In experiments on ZnSe (P63mc), the volume is 22.39 Å³/atom (diffraction). Within MACE-MPA-0 (machine-learned potential), wurtzite ZnSe (P6_3mc, hexagonal) is found to have a cell volume per atom of 23.8 Å³ per atom.

Within PET-OMat-S (machine-learned potential), Cd3Zn3S5Se (P3m1, trigonal) is found to have an elastic constant C44 of 19.86 GPa, a ν_VRH of 0.325, a polycrystalline P-wave velocity of 4.393 km/s, an isotropic aggregate VS of 2.238 km/s and a θD from elastic constants of 260.0 K.

Within vdW-DF2, PdCo2 (Immm, orthorhombic) (remark: doubtful: it relaxed to a cell whose proportions differ from the given one's by over 8%) is found to have a D(E) averaged from about 0.2 eV below to about 0.2 eV above EF of 1.227 states/eV per atom, a ⟨vF⟩ of 2.560 10⁵ m/s, a spin polarisation of the electronic states near the Fermi level of -77.47 % and a largest on-site spin moment of 1.872 μ_B.

half-Heusler MgCuSb (biaxial ε∥ = -0.75%, (001) plane) was studied in PET-MAD-S 1.6 (machine-learned potential), where its strain energy Es equals 0.854 meV per atom and its mean in-plane stress (negative in compression) equals -0.932 GPa.